hexagonal CeFe₂Al₃ in P6/mmm, no. 191
functional: GGA-PBEsol
remark: doubtful
unit-cell edge length a: 5.239 Å
cell parameter along the c axis: 4.030 Å
theoretical density: 5.768 g/cm^3
mean nearest-neighbour distance: 2.604 Å

Cd4MnS4Se in I-4, no spin
functional: r²SCAN
unit-cell edge length a: 9.184 Å
cell parameter along the c axis: 5.774 Å
theoretical density: 4.854 g/cm^3
mean nearest-neighbour distance: 2.396 Å

rhombohedral Ti₇Ni₆ in R-3m, no. 166
functional: r²SCAN
unit-cell edge length a: 4.836 Å
cell parameter along the c axis: 25.92 Å
theoretical density: 6.520 g/cm^3
mean nearest-neighbour distance: 2.511 Å
min. Ni–1NN distance: 2.379 Å
distance from nickel to the furthest atom in its first coordination sphere: 2.960 Å

C3H12GaN in R3m, at 6 GPa
functional: HSE06+D3
unit-cell edge length a: 8.346 Å
cell parameter along the c axis: 5.997 Å
theoretical density: 1.816 g/cm^3
mean nearest-neighbour distance: 1.215 Å
min. H–1NN distance: 1.087 Å
distance from hydrogen to the furthest atom in its first coordination sphere: 1.538 Å
observed: C3H12GaN (R3m) at ambient pressure: a = 9.297, c = 6.665 Å (150 K, diffraction)

CH3BrClF in Pnma
functional: r²SCAN+D3(BJ)
unit-cell edge length a: 9.234 Å
unit-cell edge length b: 6.376 Å
cell parameter along the c axis: 6.764 Å
theoretical density: 2.492 g/cm^3
mean nearest-neighbour distance: 1.416 Å

monoclinic ordered Cd₀.₆Zn₀.₄Te in Cm, no. 8
functional: GGA-PBEsol
unit-cell edge length a: 14.84 Å
unit-cell edge length b: 4.458 Å
cell parameter along the c axis: 10.95 Å
theoretical density: 5.822 g/cm^3
mean nearest-neighbour distance: 2.683 Å
conventional unit cell angle β: 119.4 deg

CaCoS2O8 in C2/m, +0.5% uniaxial strain along [100]
functional: HSE
unit-cell edge length a: 8.126 Å
unit-cell edge length b: 5.223 Å
cell parameter along the c axis: 7.112 Å
theoretical density: 3.205 g/cm^3
mean nearest-neighbour distance: 1.582 Å
min. O–1NN distance: 1.446 Å

MgZrZn in P4/nmm
functional: r²SCAN
unit-cell edge length a: 3.121 Å
cell parameter along the c axis: 12.01 Å
theoretical density: 5.133 g/cm^3
mean nearest-neighbour distance: 2.855 Å
min. Mg–1NN distance: 2.809 Å
distance from magnesium to the furthest atom in its first coordination sphere: 3.175 Å

LaInS2 in R-3m
functional: HSE
unit-cell edge length a: 4.245 Å
cell parameter along the c axis: 22.33 Å
theoretical density: 4.542 g/cm^3
mean nearest-neighbour distance: 2.992 Å
min. S–1NN distance: 2.895 Å
distance from sulfur to the furthest atom in its first coordination sphere: 3.281 Å

tetragonal LaFe₄Al₈ in I4/mmm, no. 139, (001) biaxial strain, ε = -2.25%
functional: GGA-PBEsol
unit-cell edge length a: 8.555 Å
cell parameter along the c axis: 5.040 Å
theoretical density: 5.206 g/cm^3
mean nearest-neighbour distance: 2.561 Å
min. La–1NN distance: 2.931 Å
distance from lanthanum to the furthest atom in its first coordination sphere: 3.277 Å
observed: unstrained LaFe4Al8 (ThMn12 type, I4/mmm): a = 8.82 Å (X-ray diffraction)

Co5Al6 in Immm
functional: r²SCAN
unit-cell edge length a: 4.002 Å
unit-cell edge length b: 5.564 Å
cell parameter along the c axis: 11.98 Å
theoretical density: 5.682 g/cm^3
mean nearest-neighbour distance: 2.425 Å

In2Al4As5Bi in P3m1, -2.25% biaxial strain in the (0001) plane
functional: HSE
unit-cell edge length a: 4.084 Å
cell parameter along the c axis: 20.91 Å
theoretical density: 5.065 g/cm^3
mean nearest-neighbour distance: 2.496 Å
min. Bi–1NN distance: 2.622 Å
distance from bismuth to the furthest atom in its first coordination sphere: 2.720 Å